First-principles data

YAu<sub>2</sub>Al<sub>2</sub> in #139; PET-MAD-S 1.6 (machine-learned potential); lowest optical phonon frequency at Γ (imaginary shown as negative) 71.25 cm^-1
MgB<sub>2</sub>SeS<sub>3</sub> in #8, +2.25% biaxial strain parallel to (100); HSE06 (remark: without LO-TO splitting); maximum zone-center phonon frequency (no LO-TO splitting) 783 cm^-1
ordered Ba<sub>0.5</sub>Sr<sub>0.5</sub>GaSi in #25; HSE06; volume per atom 25.4 Å³/atom
ordered Mg<sub>0.5</sub>Zn<sub>0.5</sub>O in #115; WC; calculated minimum direct energy gap 1.661 eV; vs expt.: Mg0.5Zn0.5O (alloy, P63mc): band gap = 4.5 eV (film)
CaCdGa<sub>3</sub> in #119; r2SCAN; calculated band gap E<sub>g</sub> 0.00 eV
Zr<sub>4</sub>AuCu in #65; vdW-DF3-opt2; near-Fermi-level density of states (DOS, window half-width ≈ 0.2 eV) 0.655 states/eV per atom
ordered Sc<sub>0.5</sub>Al<sub>0.5</sub>N in #166, P = 10 GPa; r2SCAN; ΔV/V<sub>0</sub> -3.811 %
AlSiTe<sub>3</sub> in #12, +1% biaxial strain parallel to (001); rVV10; calculated band gap E<sub>g</sub> 0.88 eV
Nb<sub>3</sub>VSn<sub>2</sub> in #38; PET-OMat-S (machine-learned potential) (remark: without LO-TO splitting); maximum zone-center phonon frequency (no LO-TO splitting) 221 cm^-1
MoAu<sub>8</sub> in #139; EAM (force field) (remark: without LO-TO splitting); maximum zone-center phonon frequency (no LO-TO splitting) 142 cm^-1
ordered SrGaAlTe<sub>0.5</sub>S<sub>3.5</sub> in #8; PBEsol; v<sub>t</sub> (polycrystal) 2.401 km s⁻¹; Θ<sub>D</sub> (elastic) 275.7 K
BeCd<sub>3</sub>Se<sub>2</sub>Te<sub>2</sub> in #35; HSE06; calculated minimum direct energy gap 1.766 eV
ordered Ta<sub>0.5</sub>Nb<sub>0.5</sub>W<sub>3</sub> in #123; PBEsol; volume per atom 16.0 Å³/atom
MgB<sub>2</sub>Se<sub>3</sub>S in #8; r2SCAN+D3(BJ)-ATM; effective mass of electrons 0.53 mₑ
BaPdBi<sub>2</sub>O<sub>6</sub> in #146; PBEsol; formation enthalpy -1.31 eV/atom
CoAuSn<sub>4</sub> in #123; PET-OMat-S (machine-learned potential); stiffness matrix element C44 12.45 GPa; Poisson's ratio (Voigt–Reuss–Hill average) 0.376; longitudinal wave velocity of the polycrystalline aggregate 3.239 km s⁻¹; v<sub>t</sub> (polycrystal) 1.443 km s⁻¹; Θ<sub>D</sub> (elastic) 170.8 K
Co<sub>2</sub>NbSi<sub>3</sub> in #115; PET-OMat-S (machine-learned potential); shear modulus (VRH average) 49.00 GPa; isotropic Young's modulus in the Voigt–Reuss–Hill (VRH) scheme 133.9 GPa; stiffness matrix element C11 269.8 GPa; stiffness matrix element C12 107.9 GPa; stiffness matrix element C13 121.7 GPa; stiffness matrix element C33 261.2 GPa
Ag2HfZn3 in P4/mmm; PBEsol (remark: without LO-TO splitting); maximum zone-center phonon frequency (no LO-TO splitting) 184 cm^-1
Sr<sub>2</sub>Ag<sub>2</sub>AsPO<sub>8</sub> in #38; HSE06+BSE; ground-state direct-exciton binding energy 0.878 eV; index of refraction n at a wavelength of 589 nm accounting for electron-hole attraction 1.866
K2PdH2 in I4/mmm; HSE06; calculated minimum direct energy gap 2.000 eV
Sr<sub>3</sub>AsP in #59; PBEsol; formation enthalpy -1.06 eV/atom
Ta<sub>2</sub>Nb<sub>5</sub> in #166; PBEsol; lowest optical phonon frequency at Γ (imaginary shown as negative) 89.79 cm^-1
MnP-type zirconium monotelluride; PBEsol; lowest optical phonon frequency at Γ (imaginary shown as negative) 76.42 cm^-1
LiCd<sub>2</sub>GaO<sub>4</sub> in #121; r2SCAN; directionally averaged hole effective mass (harmonic mean) 0.728 mₑ